First-principles data

crystal & symmetry & case & method & remark & result & measured \\
\hline
cadmium antimonide CdSb & Pmmm & - & DFT-r2SCAN & doubtful: it includes the strain energy of another functional's geometry & energy difference ΔE with respect to the Pbca phase 239.3 meV atom⁻¹ & - \\
intermetallic Mo₃Ru₆Co & P3m1 & (0001) in-plane biaxial strain of -1.5% & DFT-PBEsol & - & length of lattice vector a 2.669 Å; cell parameter along the c axis 21.78 Å; mass density 11.78 g/cm^3; mean nearest-neighbour distance 2.612 Å; minimum first-shell distance around Co 2.518 Å; longest Co bond length in the first coordination shell 2.669 Å & - \\
NbW2Si6 & C222 & +3% uniaxial strain along [100], other dimensions held & DFT-PBEsol & - & mean nearest-neighbour distance 2.549 Å; minimum first-shell distance around Si 2.529 Å; longest Si bond length in the first coordination shell 2.799 Å & - \\
gallium antimonide GaSb & - & (110) in-plane biaxial strain of +2.4% & DFT-r2SCAN & - & lowest zone-center optical phonon frequency (negative if imaginary) 213.8 cm⁻¹ & - \\
K₄BePAs & R3m & +1.12% shear, axes [1-100] and [0001] & DFT-PBE & - & average electron effective mass 0.28 m_e & - \\
MgAuN & F-43m & - & PET-OMat-S (machine-learned potential) & - & mean atomic volume 14.5 Å^3/atom & - \\
barium sulfide BaS₂ & C2/c & under biaxial strain of +3% in the (001) plane, other dimensions fixed & DFT-PBEsol & - & energy difference ΔE with respect to the unstrained lattice 12.19 meV atom⁻¹; mean in-plane stress σ∥ (positive = tensile) 2.249 GPa & - \\
ordered Hf₀.₂₅Zr₀.₇₅O₂ & P-4m2 & (001) in-plane biaxial strain of +0.8% & PW91 & doubtful & hole effective mass (harmonic mean over directions) 1.473 m_e & - \\
PdNi & Pmmn & spins ferromagnetic & DFT-PBE & - & formation energy 0.04 eV per atom & - \\
Sn₂GeSiO₈ & C2/m & - & LAK & - & hole effective mass (harmonic mean over directions) 1.443 m_e & - \\
C40 VSi₂ & P6₄22 & (10-10) in-plane biaxial strain of -4.5% & DFT-PBE & - & mean atomic volume 11.9 Å^3/atom & unstrained VSi2 (P6422): volume = 12.82 Å³/atom (diffraction) \\
M'-type LuTaO₄ & - & - & DFT-PBEsol & - & mean atomic volume 11.8 Å^3/atom & volume = 11.92 Å³/atom (diffraction) \\
ordered Hf₀.₅Ti₀.₅O₂ & P4/mmm & - & DFT-PBE & - & mean atomic volume 10.1 Å^3/atom & - \\
magnesium cadmium zinc oxide MgCdZnO₃ & P3m1 & under biaxial strain of -3% in the (0001) plane, other dimensions fixed & LDA (VWN) & - & average electron effective mass 0.23 m_e & - \\
W₂Mo₂S₃Se₅ & P3m1 & (0001) in-plane biaxial strain of -1% & DFT (LDA) & - & average electron effective mass 0.53 m_e & - \\
lithium bismuth titanium oxide LiBiTi₂O₆ & Pmm2 & - & DFT-PBE & - & longest Li bond length in the first coordination shell 2.022 Å & - \\
ordered Hf₀.₅Ti₀.₅N & P4/mmm & (100) in-plane biaxial strain of -0.5% & WC & - & theoretical Eg 0.00 eV & - \\
BiSbSeTe₂ & R3m & - & optB88-vdW & doubtful: the gap is so narrow that the bands may be crossed or inverted & theoretical Eg 0.11 eV & - \\
copper vanadium oxide Cu₃VO₄ & I-42m & uniaxial strain ∥ [100]: +2% & MACE-MPA-0 (machine-learned potential) & - & energy difference ΔE with respect to the unstrained lattice 0.873 meV atom⁻¹; uniaxial stress (tension positive) 1.157 GPa & - \\
TaVO5 & I4mm & - & DFT-r2SCAN & doubtful: it includes the strain energy of another functional's geometry & formation energy -2.58 eV per atom & - \\
yttrium nickel phosphide YNi₂P₂ & I4/mmm & - & DFT-PBEsol & - & (ρλ)_c 12.54 10⁻¹⁶ Ω m² & - \\
SnGe3S4 & Pm & - & DFT-PBEsol & - & mass density 4.659 g/cm^3; mean nearest-neighbour distance 2.554 Å; length of lattice vector a 3.907 Å; lattice parameter b 7.698 Å; cell parameter along the c axis 5.511 Å; β (conventional cell) 91.63 deg & - \\
ordered Mg₀.₅Cd₀.₅Te & P3m1 & under biaxial strain of +1.5% in the (0001) plane, other dimensions fixed & HSE06@PBE & - & theoretical Eg 2.00 eV & - \\
NiAs-type CuSn & P6₃/mmc & - & DFT-PBEsol & - & formation energy -0.08 eV per atom & - \\